Simulation summary

r2SCAN predicts that La2OsRu2Ni in C2/m has a density of 10.98 g/cm³, a mean distance to the nearest neighbour of 2.713 Å, a lattice constant a of 8.658 Å, a lattice constant b of 5.646 Å, a lattice constant c of 5.363 Å and a β of the conventional cell of 122.8 °.
PBEsol predicts that SnS (tin(II) sulfide) in P63/mmc (pressure: 1.5 GPa) has a density of 5.425 g/cm³, a mean distance to the nearest neighbour of 2.864 Å and a shortest distance from Sn to another atom of 2.864 Å. In experiments on SnS (Pnma) at ambient pressure, the density is 5.08 g/cm³ (288 to 298 K).
PBEsol predicts that Rh2CoGe in I4/mmm has a density of 10.91 g/cm³, a mean distance to the nearest neighbour of 2.582 Å, a lattice constant a of 3.883 Å, a lattice constant c of 6.807 Å and a mean distance from the Ge site to its 12 nearest neighbours of 2.637 Å.
PBEsol predicts that LaBi2O4Cl in P4/mmm has a density of 7.819 g/cm³, a mean distance to the nearest neighbour of 2.414 Å, a lattice constant a of 3.934 Å, a lattice constant c of 9.006 Å and a mean distance from the La site to its 8 nearest neighbours of 2.476 Å. Experimentally, it has a = 3.955, c = 9.127 Å (X-ray and neutron powder diffraction).
HSE06+D3 gives C2H4N2Te2 in P21/c a density of 3.130 g/cm³, a mean distance to the nearest neighbour of 1.248 Å, a lattice constant a of 4.449 Å, a lattice constant b of 8.988 Å, a lattice constant c of 8.733 Å and a β of the conventional cell of 108.9 °.
r2SCAN gives Ti3Ru in Fm-3m a density of 6.443 g/cm³, a mean distance to the nearest neighbour of 2.736 Å, a lattice constant a of 6.318 Å and a shortest distance from Ru to another atom of 2.736 Å.
PBEsol predicts that Co5AgCu in I4mm has a density of 9.612 g/cm³, a mean distance to the nearest neighbour of 2.445 Å, a lattice constant a of 2.543 Å, a lattice constant c of 24.91 Å and a mean distance from the Ag site to its 12 nearest neighbours of 2.671 Å.
r2SCAN gives Ti2Si in Cmcm a density of 4.470 g/cm³, a mean distance to the nearest neighbour of 2.673 Å, a lattice constant a of 3.385 Å, a lattice constant b of 13.27 Å, a lattice constant c of 4.096 Å and a mean distance from the Si site to its 12 nearest neighbours of 2.841 Å.
r2SCAN predicts that TiBi in P63/mmc (input structure in space group P63/mmc) has a density of 9.043 g/cm³, a mean distance to the nearest neighbour of 2.855 Å, a lattice constant a of 4.103 Å, a lattice constant c of 12.94 Å and a shortest distance from Bi to another atom of 2.842 Å.
PBEsol predicts that Sc2AuIn3 in P3m1 (remark: doubtful) has a density of 8.055 g/cm³.
r2SCAN predicts that RbKNaP in P63mc has a density of 2.306 g/cm³, a mean distance to the nearest neighbour of 3.256 Å, a lattice constant a of 5.244 Å, a lattice constant c of 10.79 Å and a mean distance from the P site to its 3 nearest neighbours of 3.028 Å.
r2SCAN gives Pt6FeIr in P-3m1 a density of 19.66 g/cm³, a mean distance to the nearest neighbour of 2.722 Å, a lattice constant a of 5.502 Å, a lattice constant c of 9.140 Å and a mean distance from the Pt site to its 12 nearest neighbours of 2.769 Å.
r2SCAN gives Ca2TiSe4 in Cmmm a density of 3.849 g/cm³, a mean distance to the nearest neighbour of 2.698 Å, a lattice constant a of 8.509 Å, a lattice constant b of 11.53 Å, a lattice constant c of 3.904 Å and a mean distance from the Ti site to its 6 nearest neighbours of 2.625 Å.
r2SCAN gives MgV2O4 in Cmcm a density of 4.713 g/cm³, a mean distance to the nearest neighbour of 1.994 Å, a lattice constant a of 2.836 Å, a lattice constant b of 9.597 Å, a lattice constant c of 9.846 Å and a mean distance from the V site to its 6 nearest neighbours of 2.021 Å. Experiment gives MgV2O4 (spinel, Fd-3m) a density of 4.246 g/cm³ (X-ray density).
PBEsol predicts that HgFe in P4/mmm (remark: not the ground state) has a density of 13.39 g/cm³, a mean distance to the nearest neighbour of 2.745 Å, a lattice constant a of 3.114 Å, a lattice constant c of 3.280 Å and a mean distance from the Hg site to its 12 nearest neighbours of 2.868 Å.
rVV10 gives WMo2NbSe8 in P3m1 a density of 7.010 g/cm³, a mean distance to the nearest neighbour of 2.587 Å, a lattice constant a of 3.392 Å, a lattice constant c of 26.16 Å and a mean distance from the Nb site to its 6 nearest neighbours of 2.616 Å.